B1 AlN ((001) in-plane biaxial strain of +0.5%) was studied in WC, where its volume equals 8 A^3/atom. As measured, unstrained AlN (P63mc) has a volume of 10.43 Å³/atom (diffraction). Within HSE06 hybrid DFT, SnAu₂MgBa (I4̄m2) (remark: without LO-TO splitting) is found to have a top zone-centre optical mode of 196 cm^-1. BiLaNa₂TeS₃ (Pm) was studied in r2SCAN meta-GGA, where its calculated direct gap E_g,dir equals 2.363 eV. ε-Ni₃N was studied in r2SCAN meta-GGA, where its lowest Γ-point phonon frequency excluding acoustic modes (imaginary reported as negative) equals 141.7 cm^-1. PtNb (P4/mmm) was studied in MACE-MPA-0 (machine-learned potential) (remark: without LO-TO splitting), where its top zone-centre optical mode equals 175 cm^-1. NiIr₂Co₂ (Cm) was studied in PBEsol+DMFT, where its long-time d-shell moment in the paramagnet (maximum over sites) equals 0.615 μ_B, its largest instantaneous d-shell moment m_inst equals 1.603 μ_B and its QP mass enhancement equals 1.702. Within DFT (PBEsol), Al₃CuSb₂Te₂ (P4̄m2) (remark: without LO-TO splitting) is found to have a top zone-centre optical mode of 343 cm^-1. Within DFT (PBEsol), GaRhRuHf (F4̄3m) ((001) in-plane biaxial strain of +3%) (remark: without LO-TO splitting) is found to have a top zone-centre optical mode of 218 cm^-1. Within DFT (PBEsol), Ga₂AgNaTe₄ (I4̄) ((001) in-plane biaxial strain of -0.75%) is found to have a volume of 32 A^3/atom. Within DFT-LDA, MnCo2Sn (Fm-3m) is found to have an electronic DOS in a window of about ±0.2 eV centered on the Fermi energy of 0.348 states/eV per atom, a ⟨v_F⟩ of 5.056 10⁵ m/s, a spin polarization near the Fermi level of 77.32 % and a largest single-site spin moment (m_max) of 3.077 μ_B. Experiment gives it an ordered moment of 3.6 μB (L2_1, for Mn). Within r2SCAN meta-GGA, AgCsC₂ (P4₂/mmc) is found to have a ρ_calc of 3.632 g cm⁻³, a ⟨d_NN⟩ of 1.993 angstrom, a cell parameter a of 5.276 angstrom, a lattice parameter c of 8.698 angstrom and an avg. NN distance at the Ag site (2 neighbors) of 2.018 angstrom. Measurements on it find a = 5.247 Å. Within rVV10, TiMo₂S₃Se₃ (R3) is found to have a formation enthalpy of -0.8 eV/atom. TiSrF₆ (R3̄m) ((0001) plane strained biaxially by -2.25%, remaining dimensions unchanged) was studied in r2SCAN meta-GGA, where its static dielectric constant κ equals 12. Within HSE06 hybrid DFT, HfScTa4 (F-43m) (remark: without LO-TO splitting) is found to have a top zone-centre optical mode of 204 cm^-1. CuRh (P4mm) (using the PtCu cell parameters) was studied in BLYP, where its electronic DOS in a window of about ±0.2 eV centered on the Fermi energy equals 1.470 states/eV per atom. RuSrTeO₆ (P312) was studied in BEEF-vdW, where its magnetization M equals 0.2 Bohr magnetons per atom.